1. GeSi5 in Imm2, +1.2% shear strain between [100] and [001]: r²SCAN directional harmonic mean hole mass ⟨1/mh*⟩⁻¹ 0.210 m0, E_strained − E_unstrained 0.742 meV per atom, shear stress 0.967 GPa
2. Ta3CS2 in Amm2: MACE-MPA-0 (machine-learned potential) (remark: doubtful: it relaxed to a cell whose proportions differ from the given one's by over 8%) lowest Γ-point phonon frequency excluding acoustic modes (imaginary reported as negative) -70.93 cm-1
3. NbWO4 in Cmmm, -1.2% biaxial strain in the (001) plane: LDA electronic density of states near the Fermi level (within about 0.2 eV) 0.491 states/eV per atom
4. Mg2ZnO3 in Immm, #71: HSE06@PBE calculated E_gap 4.5 eV
5. CsKTeCl6 in F-43m, #216, biaxially strained by +4.5% in the (111) plane: PET-MAD-S 1.6 (machine-learned potential) E_strained − E_unstrained 7.947 meV per atom, average of the two in-plane principal stresses (tension taken as positive) 0.790 GPa
6. WPH in P-6m2: PBEsol electronic density of states near the Fermi level (within about 0.2 eV) 0.276 states/eV per atom
7. BaSrMgWO6 in F-43m, #216: LAK calculated E_gap 3.4 eV
8. half-Heusler TiCoAs in F-43m: PBEsol calculated direct band gap 2.083 eV
9. L12 La3In in Pm-3m, #221, (110) in-plane biaxial strain of +2%, no out-of-plane cell relaxation: PBE lowest Γ-point phonon frequency excluding acoustic modes (imaginary reported as negative) 39.68 cm-1
10. Fe3SnC in Pm-3m: r²SCAN (remark: doubtful) electronic density of states near the Fermi level (within about 0.2 eV) 0.577 states/eV per atom
11. Sc3AlO6 in R3, #146: PBEsol calculated direct band gap 4.376 eV
12. Mg4CdS5 in I-4m2: PBEsol calculated E_gap 2.6 eV
13. HgZn5SeTe5 in P3m1, #156: PBEsol (remark: doubtful: the gap is so narrow that the bands may be crossed or inverted) calculated direct band gap 0.039 eV
14. SbB2As3 in P-6m2, #187, biaxially strained by +1% in the (0001) plane: PBE+D3(BJ) (remark: doubtful: the k-mesh, or the interpolation on it, may be too coarse) average nearest-neighbor distance 2.213 Å, distance from antimony to the closest atom in its first coordination shell 2.625 Å, longest Sb–X distance (X = first-shell neighbor) 2.625 Å
15. GaAlO3 in Pmn21, #31, biaxially strained by +0.5% in the (001) plane: PBE (remark: doubtful) directional harmonic mean hole mass ⟨1/mh*⟩⁻¹ 2.829 m0
16. CoNiIn2 in P4/mmm, #123, biaxially strained by -1.6% in the (001) plane: PBEsol atomic volume 15 A^3/atom
17. LiHS in Ama2, #40: r²SCAN total energy with respect to the Pcca structure 0.010 meV per atom
18. CoNi2Ge6 in I4/mmm: PBEsol D_calc 7.572 g/cm^3, average nearest-neighbor distance 2.430 Å, lattice constant a 3.993 Å, length of lattice vector c 16.83 Å, mean distance between the Ge site and its first-shell neighbors 2.627 Å
19. Li2TaNbO6 in P4/m: MS2 (remark: doubtful: it includes the strain energy of another functional's geometry) ΔEf -2.6 eV/atom
20. InGaPSb in Pm, #6, -2.25% strain applied along the [100] axis: PBEsol longest Sb–X distance (X = first-shell neighbor) 2.758 Å
21. Cu2WS4 in P-42m: rev-vdW-DF2 atomic volume 22 A^3/atom
22. B1 CsI, biaxially strained by +2% in the (111) plane: PBE E_strained − E_unstrained 1.591 meV per atom, average of the two in-plane principal stresses (tension taken as positive) 0.206 GPa
23. Cu2PbGeS4 in I-4, #82, biaxially strained by -1.2% in the (001) plane: LAK calculated direct band gap 1.438 eV; vs observed: unstrained Cu2PbGeS4 (P31): smallest direct gap = 1.78 eV (powder, diffuse reflectance)
24. cubic CsSnBr3 in Pm-3m, +2% uniaxial strain along [110]: PBE+D3(BJ) directional harmonic mean hole mass ⟨1/mh*⟩⁻¹ 0.053 m0, E_strained − E_unstrained 0.820 meV per atom, uniaxial normal stress (compression negative) 0.346 GPa